Computed values

bcc iron; LAK; average volume per atom: 12.6 Å^3/atom [measured: volume = 11.64 Å³/atom (10 K, diffraction)]
InGaN$_{2}$ in P3m1, biaxially strained by +3% in the (11$\bar{2}$0) plane; GFN1-xTB (tight binding); average volume per atom: 15.5 Å^3/atom